Computed values

Crystal	Space group	Case	Functional	Computed E_g [eV]	experimental value
Hf3RuPd2	P4/mmm, No. 123	-	DFT-HSE06	0.00	-
ZrV2Te6	C2/m, No. 12	-	r2SCAN+D3(BJ)	0.00	-
TiCu5Ag3	Imm2, No. 44	-	HSEsol	0.00	-
MnSb2O6	P-31m	-	DFT-HSE06	2.43	MnSb2O6 (P321): band gap = 1.78 eV (nanostructure, photoacoustic spectroscopy)
Y3RhGa3Sn2	-	(10-10) film, about 12 Å thick (on the ordered crystal's own axes), with Pb for the outermost Sn	DFT-HSE06	0.00	-
SnFBr	P21/m	sheet, 3 layers	HSEsol	4.11	-
Pd8Cu3	C2/m, No. 12	-	DFT-HSE06	0.00	-
CdMg2S2Se	Cm, No. 8	-	DD-r2SCANH	3.21	-
CdHg4Se4Te (100)	I-4m2, No. 119	8.8 Å film	DFT-PBEsol	0.51	-
Be2SnSiP4 (100)	I-4, No. 82	5.2 Å film	HISS	0.89	-
Th2Ge	-	(101)-oriented slab, about 12 Å thick, with Ga for the outermost Ge	DFT-PBEsol	0.00	-
ScGaO3 (001)	C2/c, No. 15	5.3 Å film	HISS	5.47	-
Y2Ir3Ga	P6_3/mmc, No. 194	-	DFT-HSE06	0.00	-
LaRh2SbAs	P4/nmm	(100) surface, 6.6 Å film	DFT (LDA)	0.00	-
TiNi2Sn	Fm-3m, No. 225	-	N12	0.00	band gap = 0 eV (Heusler, a metal, no gap)
infinite-layer CaCuO2	-	-	DFT-HSE06	0.00	band gap = 1.5 eV